DFT results

[r2SCAN meta-GGA] fluorite-type barium chloride (1 1 1), 17.1-Å-thick slab: ionization potential (IP) = 7.44 eV
[r2SCAN meta-GGA] Al4AsPSb2 (0 1 0) (Cm, monoclinic), 10.4-Å-thick slab: ionization potential (IP) = 5.21 eV
[DFT (PBEsol)] gallium niobate (0 1 0) (Cmmm, orthorhombic), 13.4-Å-thick slab: ionization potential (IP) = 7.24 eV
[DFT (PBE)] AlAsBiGa (11-20) (R3m, rhombohedral), 8.6-Å-thick slab: ionization potential (IP) = 4.54 eV
[DFT (PBEsol)] RbAuI3 (C2/m), (010) surface, 11.8 Å film: ionization potential (IP) = 5.84 eV
[HSEsol] InVC2 (R3m), (11-20) surface, 6.8 Å film: ionization potential (IP) = 4.43 eV
[RPBE] zinc-blende CdSe (F-43m), (110) surface, 17.2 Å film: ionization potential (IP) = 5.56 eV; vs observed: CdSe (phase not stated): ionisation energy 6.62 eV (single crystal, (110) face, 1x1 surface)
[PBE+D3(BJ)] thortveitite-type indium disilicate (1 1 0), 15.4-Å-thick slab: ionization potential (IP) = 7.38 eV
[DFT-LDA] beta-AlGaO3 (1 0 0), 11.7-Å-thick slab: ionization potential (IP) = 7.14 eV
[BLYP] RuSeTe (1 0 0) (Pmn2_1, orthorhombic), 9.9-Å-thick slab: ionization potential (IP) = 4.68 eV
[HSE06@PBE] monoclinic HfO2 (P21/c), (001) surface, 7.9 Å film: ionization potential (IP) = 8.44 eV
[DFT-LDA] Pb5S3Se2 (11-20) (R-3m, rhombohedral), 4.2-Å-thick slab: ionization potential (IP) = 4.99 eV
[HSE06 hybrid DFT] Al2PSb (11-20) (R3m, rhombohedral), 4.1-Å-thick slab: ionization potential (IP) = 6.01 eV
[HSE06 hybrid DFT] GST (0 1 0) (Cm, monoclinic), 12.0-Å-thick slab: ionization potential (IP) = 4.78 eV
[DFT (PBEsol)] SSeTi (P6_3mc, hexagonal), 2D slab, number of layers: 4 (remark: doubtful): ionization potential (IP) = 5.88 eV
[rVV10] 3R-molybdenum ditelluride, 2D slab, number of layers: 2 (remark: doubtful): ionization potential (IP) = 4.96 eV; vs observed: MoTe2 (P63/mmc): ionisation energy 4.9 eV ((0001) face, photoemission)
[HSE06+D3(BJ)] CdHgSSe (11-20) (R3m, rhombohedral), 8.6-Å-thick slab: ionization potential (IP) = 6.19 eV
[HSE06@PBE] AlGaS3 (0 1 0) (Cc, monoclinic), 6.4-Å-thick slab: ionization potential (IP) = 6.69 eV
[PBE0@PBE] NaCl-type lithium hydride (0 0 1), 16.1-Å-thick slab: ionization potential (IP) = 5.09 eV
[optB86b-vdW] Ga3InN4 (0 1 0) (Cm, monoclinic), 6.5-Å-thick slab: ionization potential (IP) = 5.83 eV
[DFT-LDA] AlAs2Ga (1 0 0) (P-4m2, tetragonal), 14.3-Å-thick slab: ionization potential (IP) = 5.18 eV
[AM05] Al2As5GaIn2 (11-20) (R3m, rhombohedral), 6.2-Å-thick slab: ionization potential (IP) = 5.00 eV
[PW91] AlN4Sc3 (11-20) (R-3m, rhombohedral), 4.7-Å-thick slab: ionization potential (IP) = 3.21 eV
[r2SCAN meta-GGA] WSSe (P-3m1), sheet, 5 layers (remark: doubtful): ionization potential (IP) = 4.59 eV
[DFT (PBE)] Cd3MgSe2Te2 (11-20) (P3m1, trigonal), 4.5-Å-thick slab: ionization potential (IP) = 5.79 eV
[DFT (PBE)] rutile-type silica (1 0 0), 8.4-Å-thick slab: ionization potential (IP) = 8.66 eV; vs observed: SiO2 (amorphous): ionisation energy 9.4 eV
[DFT-LDA] Mg2O3Zn (0 0 1) (I4/mmm, tetragonal), 6.3-Å-thick slab: ionization potential (IP) = 4.70 eV
[DFT (PBEsol)] Mg2N4SiSn (1 0 0) (I-4, tetragonal), 4.7-Å-thick slab: ionization potential (IP) = 4.45 eV
[HSE06@PBE] GaInSe2, V_Se (q = 0) center (next to 3 In) in a sheet, biaxial strain ε_∥ = +2%, cell size 36 atoms (remark: doubtful): ionization potential (IP) = 5.65 eV
[DFT (PBEsol)] rock-salt silver chloride (0 0 1) (Fm-3m, cubic), 5.4-Å-thick slab: ionization potential (IP) = 5.72 eV; vs observed: AgCl (Fm-3m): ionisation energy 6 eV (photoemission threshold)
[rev-vdW-DF2] Ge2SSe (Pmc2_1, orthorhombic), 2D slab, 1L nanosheet: ionization potential (IP) = 4.85 eV; vs observed: Ge2SSe (alloy, Pnma): ionisation energy 5.6 eV (XPS)
[optB88-vdW] Cd4ZnTe5 (R3m), (11-20) surface, 9.1 Å film: ionization potential (IP) = 5.40 eV